Simulation summary

PBEsol gives LiFeS2O8 [C2/m] a V/N of 11.5 Å3/atom.
MS2 gives rhombohedral Al4 Co1 Ni3 [#146] (remark: doubtful: it includes the strain energy of another functional's geometry) a formation energy from the elements of -0.54 eV atom⁻¹.
PET-OMat-S (machine-learned potential) gives hexagonal Bi1 Cd2 [#191] a lowest ω$_{opt}$(Γ) (< 0 if imaginary) of -36.48 1/cm.
PBEsol predicts that orthorhombic Co1 P1 W1 [#62] (+1% uniaxial strain along [010]) has a longest center-to-vertex distance in the Co coordination polyhedron of 2.320 Å and a mean lateral strain ε$_{lat}$ of -0.313 %.
PBEsol predicts that Nb2Ge [P-3m1] has a density of states within about 0.2 eV of the Fermi energy of 0.571 states/eV per atom, a mean Fermi speed of 5.008 10⁵ m/s, a G$_{VRH}$ of 41.15 GPa, a Hill-averaged Young's modulus of 113.7 GPa, a C$_{11}$ of 206.5 GPa and a C$_{12}$ of 115.7 GPa.
r2SCAN gives cubic Na3 Nb1 S4 [#215] a V/N of 40.9 Å3/atom.
r2SCAN gives hexagonal Ge3 Si1 [#187] a lowest ω$_{opt}$(Γ) (< 0 if imaginary) of 50.70 1/cm.
HSE06@PBE gives monoclinic Br1 Pb1 S2 Sb1 [#12] (-1% uniaxial strain along [100]) a calculated lowest direct bandgap of 1.966 eV.
PBE predicts that tetragonal Li6 Si1 Te8 W1 [#111] (+1.6% biaxial strain in the (001) plane) has a (001) out-of-plane strain of -0.429 %.
PET-OMat-S+D3(BJ) (machine-learned potential) predicts that trigonal Cs2 F6 Ti1 [#164] (+1.2% uniaxial strain along [1-100]) has an E(ε) − E(0) of 0.250 meV/atom and a tension-positive uniaxial stress of 0.363 GPa.
WC predicts that monoclinic Nb1 Pd1 Si2 [#11] (at 6 GPa) has a density of states within about 0.2 eV of the Fermi energy of 0.390 states/eV per atom.
SevenNet-0 (machine-learned potential) predicts that monoclinic C1 Mo1 N1 Ti1 [#8] (remark: without LO-TO splitting) has a highest-frequency Γ mode without LO–TO splitting of 624 1/cm.
revTPSS predicts that fcc Ir [#225] has a V/N of 14.1 Å3/atom. In the lab, Ir (Fm-3m) shows a volume of 14.15 Å³/atom (diffraction).
PW91 predicts that SnSi2 [I41/amd] has a formation energy from the elements of 0.30 eV atom⁻¹.
PET-OMat-S (machine-learned potential) predicts that trigonal Cr1 N1 Ti1 [#156] has a V/N of 10.9 Å3/atom.
rev-vdW-DF2 gives tetragonal I2 Te1 [#136] a hole eff. mass (directional harmonic avg.) of 0.481 m₀.
PBEsol gives InLi3O2 [R-3m] (at 7.5 GPa) (remark: without LO-TO splitting) a highest-frequency Γ mode without LO–TO splitting of 885 1/cm.
vdW-DF-cx predicts that cubic K1 O3 Ta1 [#221] has a V/N of 12.7 Å3/atom. Experiment gives K1 O3 Ta1 (Pm-3m) a volume of 12.69 Å³/atom (298 K, diffraction).
LDA gives tetragonal O4 Sc1 Ta1 [#115] (at 8 GPa) (remark: doubtful) an average nearest-neighbor distance of 2.002 Å.
PET-OMat-S (machine-learned potential) predicts that orthorhombic Li2 Nb1 O6 Ta1 [#38] (-0.75% biaxial strain in the (100) plane) has an E(ε) − E(0) of 0.551 meV/atom and an average in-plane stress (tensile positive) of -0.838 GPa.
PBE+D3(BJ) predicts that rhombohedral Al2 Br1 P1 [#160] has a calculated density of 2.673 g/cc, an average nearest-neighbor distance of 2.486 Å, an a of 3.884 Å, a c of 23.51 Å and an average distance from the Al site to the atoms in its nearest-neighbour shell of 2.523 Å.
LDA (VWN) predicts that cubic Bi1 Si3 [#229] (remark: doubtful) has a mean Fermi speed of 8.925 10⁵ m/s.
PBEsol predicts that hexagonal B2 Ni13 Y3 [#191] (+1% biaxial strain in the (0001) plane) has an a of 4.923 Å, a c of 10.71 Å, a calculated density of 7.767 g/cc, an average nearest-neighbor distance of 2.305 Å, a d$_{min}$(B–first shell) of 2.019 Å and a longest center-to-vertex distance in the B coordination polyhedron of 2.019 Å. Experiment gives unstrained B2 Ni13 Y3 (P6/mmm) a = 4.958 Å (298 K).
PBE+D3(BJ) predicts that monoclinic Ni1 P1 S3 [#12] (+1% biaxial strain in the (001) plane) has a V/N of 17.9 Å3/atom.